First-principles data

compound & space group & system & theory & remark & result & measured \\
\hline
monoclinic Cu$_2$GeS$_3$ & Cc, #9 & - & vdW-DF2 & - & elastic tensor component C$_{33}$ 99.5 GPa; elastic tensor component C$_{44}$ 22.0 GPa; elastic tensor component C$_{66}$ 31.4 GPa & - \\
LuAg2 & I4/mmm & - & r2SCAN & - & cell length a 3.631 angstrom; c 9.147 angstrom & a = 3.628, c = 9.113 Å (MoSi2 type) \\
spinel Er$_2$CdS$_4$ & - & at the r2SCAN geometry & G0W0 and the Wannier-Mott model, for the lowest exciton, which may be dark or indirect & with the binding by the Wannier–Mott model; 4f levels left out & computed optical gap 2.63 eV & band gap = 1.8 eV (spinel) \\
defect chalcopyrite ZnGa$_2$S$_4$ & - & at the r2SCAN geometry & G0W0 and the Wannier-Mott model, for the lowest exciton, which may be dark or indirect & with the binding by the Wannier–Mott model & computed optical gap 3.92 eV & - \\
D03 Fe$_3$Ga & - & - & RPBE & - & volume 12.4 Å^3/atom & Fe3Ga (Pm-3m): volume = 12.67 Å³/atom (diffraction) \\
FeCr2O4 & Fd-3m & - & vdW-DF3-opt2 & - & cell length a 8.312 angstrom & a = 8.381 Å (chromite) \\
cubic Nb$_3$Sn & - & - & PBE & - & magnetic moment 0.00 μ_B/atom & - \\
Mn$_3$Ta$_2$O$_8$ & I4$_1$/a, #88 & - & r2SCAN+D4 & - & cell length a 11.205 angstrom; c 9.777 angstrom & a = 11.273 Å (tetragonal anion-deficient fluorite-related, 300 K, powder neutron diffraction) \\